Simulation summary

Compound  Space group  System  Method  Remark  Result  measured
YNbO₄  P2₁/c  +2.4% uniaxial strain along [001], other dimensions held  DFT (PBE)  doubtful: the differences between the cells may be largely numerical noise or rounding  electron effective mass m* 0.72 mₑ  -
Ti₄MoN₅  R-3m  +2% biaxial strain in the (0001) plane, other dimensions held  DFT (PBE)  doubtful  electronic DOS in a window of about ±0.2 eV centered on the Fermi energy 0.476 states/eV per atom; E(ε) − E(0) 15.04 meV atom⁻¹  -
beta-MoGe2  I4/mmm  +0.5% biaxial strain in the (001) plane  PET-MAD-S 1.6 (machine-learned potential)  -  lowest q = 0 optical phonon frequency ν_opt (minus sign if imaginary) 178.3 1/cm  -
Al₆PAs₅  P3m1  -  MACE-MPA-0 (machine-learned potential)  -  bulk modulus B0 86 GPa  -
InSc₂BN₄  Cm  -1.5% biaxial strain in the (010) plane  DFT (PBEsol)  -  volume 12.2 Å³/atom  -
In₃O₄  Fd-3m  -  DFT (PBE)  -  electronic DOS in a window of about ±0.4 eV centered on the Fermi energy 0.187 states/eV per atom  -
CrFe2Al  Fm-3m  -  r2SCAN meta-GGA  -  electronic DOS in a window of about ±0.2 eV centered on the Fermi energy 1.175 states/eV per atom; mean Fermi speed 2.331 10⁵ m/s; spin polarization near the Fermi level -16.79 %; highest spin magnetic moment among all atomic sites 2.485 Bohr magnetons  -
ordered MoS₀.₅Se₀.₂₅Te₁.₂₅  P3m1  -  rev-vdW-DF2  -  heat of formation -0.45 eV/atom  -
4H-ZnS  -  -1.5% biaxial strain in the (0001) plane  DFT (PBE)  -  volume 19.7 Å³/atom  unstrained ZnS (4-layer polytype, P63mc): volume 19.81 Å³/atom (diffraction)
WZrSi₂  Pmc2₁  -  r2SCAN meta-GGA  -  mass per unit volume 8.770 g/cm^3; average nearest-neighbor distance 2.492 Å; unit-cell parameter a 3.778 Å; lattice parameter b 5.029 Å; cell parameter along the c axis 6.601 Å; average distance from the Zr site to its 7 nearest neighbors 2.682 Å  -
PtCoOSe  R3m  -  DFT (PBEsol)  -  heat of formation -0.35 eV/atom  -
Si-I  -  -  DFT (PBE)  -  theoretical direct band gap 2.549 eV  smallest direct gap 3.35 eV (298 K, unstrained, E0' transition at zone centre)
ordered Mg₀.₇₅Zn₀.₂₅O  R-3m  -  r2SCAN meta-GGA  -  theoretical direct band gap 3.863 eV  -
ordered Si₀.₅Ge₀.₂₅Sn₀.₂₅  Pmm2  -2.4% biaxial strain in the (001) plane, other dimensions held  r2SCAN+rVV10  doubtful: so small a gap may close between the k-points  theoretical bandgap 0.08 eV  -
1T-SnSe₂  -  -  PET-OMat-S+D3(BJ) (machine-learned potential)  without LO-TO splitting  highest-frequency Γ mode without LO–TO splitting 247 1/cm  -
Ba2Sn2Se3Te3  P-6m2  at 2 GPa  DFT (PBE)  doubtful  electronic DOS in a window of about ±0.2 eV centered on the Fermi energy 0.359 states/eV per atom  -
body-centered cubic Mo  -  +1.6% biaxial strain in the (001) plane  DFT (PBE)  -  theoretical bandgap 0.00 eV  unstrained Mo (Im-3m): band gap 0 eV (a metal, no gap)
AgBiO₂  R-3m  on the lattice of NaBiO2  DFT (PBEsol)  -  theoretical bandgap 0.00 eV  -
B₆N₅As  Cm  at 12 GPa  DFT (PBEsol)  -  volume 6.8 Å³/atom  -
CdSeO₃  Pnma  +1.6% biaxial strain in the (010) plane  PET-OMAD-S (machine-learned potential)  -  E(ε) − E(0) 2.490 meV atom⁻¹; avg. in-plane stress (+ = tension) 1.821 GPa  -
cubic NaTaO3  Pm-3m  -  r2SCAN meta-GGA  -  heat of formation -2.87 eV/atom  NaTaO3 (orthorhombic perovskite, Pnma): formation enthalpy -1378 kJ/mol (powder, 298 K, oxide melt solution calorimetry with thermochemical cycle)
Ni4AgCuBi2  Pm  -  DFT (PBEsol)  -  electronic DOS in a window of about ±0.2 eV centered on the Fermi energy 0.751 states/eV per atom  -
ordered Ba₀.₅Ca₀.₅TiO₃  Imm2  -  rigid-ion Morse (force field)  doubtful  bulk modulus B0 168 GPa  -
ordered Cd₀.₅Hg₀.₅Te  P3m1  -  r2SCAN meta-GGA  -  unit-cell parameter a 4.640 Å; cell parameter along the c axis 7.606 Å; mass per unit volume 6.653 g/cm^3; average nearest-neighbor distance 2.843 Å; shortest bond length from Hg to its first coordination sphere 2.847 Å; d_max from Hg to its first coordination shell 2.853 Å  -
CoNiAl₂  Pm  -1.6% biaxial strain in the (001) plane  DFT (PBEsol)  -  electronic DOS in a window of about ±0.2 eV centered on the Fermi energy 0.646 states/eV per atom; spin polarization near the Fermi level -11.37 %; highest spin magnetic moment among all atomic sites 0.474 Bohr magnetons; E(ε) − E(0) 6.942 meV atom⁻¹; avg. in-plane stress (+ = tension) -5.825 GPa  -
AgLaNb₂O₇  I-4m2  at 7.5 GPa  PET-MAD-S 1.6 (machine-learned potential)  -  volume 13.7 Å³/atom  AgLaNb2O7 (I41/acd) at ambient pressure: volume 14.63 Å³/atom (diffraction)
V  Im-3m  at 10 GPa  PW91  -  electronic DOS in a window of about ±0.2 eV centered on the Fermi energy 1.699 states/eV per atom; mean Fermi speed 4.126 10⁵ m/s; isotropically averaged Drude plasma energy 8.555 eV; ρ × λ (directional average) 3.310 10⁻¹⁶ Ω m²  V (Im-3m) at ambient pressure: plasma energy 4.92 eV (from infrared Drude fit, optical)
BeZnO2  C2/m  -  DFT (PBEsol)  -  heat of formation -1.82 eV/atom  -
ScFe5  P6/mmm  at 4 GPa  SevenNet-l3i5 (machine-learned potential)  -  volume 12.9 Å³/atom  -
Cd2ZnS3  I-4m2  +3% biaxial strain in the (001) plane, other dimensions held  DFT (PBE)  -  E(ε) − E(0) 14.73 meV atom⁻¹; avg. in-plane stress (+ = tension) 3.277 GPa  -
TiSnTe₄  P3m1  -  rVV10  -  heat of formation -0.31 eV/atom  -
double perovskite Ba₂CoMoO₆  -  at 5 GPa  DFT (PBEsol)  -  electronic DOS in a window of about ±0.2 eV centered on the Fermi energy 0.419 states/eV per atom; spin polarization near the Fermi level -96.54 %; highest spin magnetic moment among all atomic sites 2.587 Bohr magnetons  Ba2CoMoO6 (Fm-3m) at ambient pressure: ordered moment 2 μB (for Co, 4 K, neutron diffraction)